DFT results

According to DFT (r2SCAN), La3ZnIn2 in P4/mmm (+2.25% biaxial strain in the (001) plane) has an average volume per atom of 30.0 A^3/atom.
At the WC level, Br3 Cs3 I1 Rb1 in Amm2 (remark: doubtful) shows a hole effective mass m_h* harmonically averaged over directions of 2.041 m0.
According to PET-OMAD-S (machine-learned potential), Al1 Cu1 Te2 in R3m (+1.5% axial strain in the [1-100] direction) (remark: without LO-TO splitting) has a maximum zone-center phonon frequency (no LO-TO splitting) of 364 cm⁻¹.
According to evGW0@PBEsol, Br4 Ga1 In2 Na1 in P2/m has a calculated minimum vertical band gap of 2.219 eV.
According to DFT (LDA), B3 AlSb (+0.75% [110]/[001] shear strain) (remark: without LO-TO splitting) has a maximum zone-center phonon frequency (no LO-TO splitting) of 317 cm⁻¹. Experiment gives unstrained AlSb (F-43m) a highest zone-centre phonon of 319 cm⁻¹ (infrared reststrahlen reflectivity).
At the DFT (r2SCAN) level, Al1 Cd1 O4 Sc1 in R3m shows a formation enthalpy of -2.84 eV/atom.
At the hybrid DFT (HSE06) level, SrWO4 in Cmc21 shows a calculated band gap E_g of 3.13 eV.
At the hybrid DFT (HSE06) level, Co4Ga3Ge in P4/mmm (+1% uniaxial strain along [110]) shows a N(E) within ~0.2 eV of E_F of 0.323 states/eV per atom, a spin polarization near the Fermi level of -17.82 % and a maximum site-projected spin moment of 1.087 μ_B.
At the hybrid DFT (HSE06) level, Cu2 Ir2 Pd1 in R-3m shows an average volume per atom of 13.5 A^3/atom.
According to r2SCAN+SOC, TiNbGaAl in Pmmm (-2% biaxial strain in the (100) plane) has a N(E) within ~0.2 eV of E_F of 0.490 states/eV per atom, an average Fermi velocity of 5.304 10⁵ m/s, an E_strain of 5.822 meV per atom and a mean biaxial stress (tension positive) of -3.274 GPa.
According to DFT (r2SCAN), Ca1 Ga2 N4 Si1 in I-42m has an average volume per atom of 11.7 A^3/atom.
At the hybrid DFT (HSE06) level, Cd2 La3 in I4/mmm shows a formation enthalpy of -0.30 eV/atom.
At the DFT (PBEsol) level, Na2LaBiS4 in P2/m shows an average volume per atom of 24.1 A^3/atom.
At the hybrid DFT (HSE06) level, Au3 Mn1 S4 in I-42m (remark: doubtful) shows an average volume per atom of 22.0 A^3/atom.
At the DFT (PBEsol) level, Na4BaP2 in R-3m shows a formation enthalpy of -0.51 eV/atom.
According to DFT (PBEsol), Ba2PdCu in Amm2 has an average volume per atom of 29.6 A^3/atom.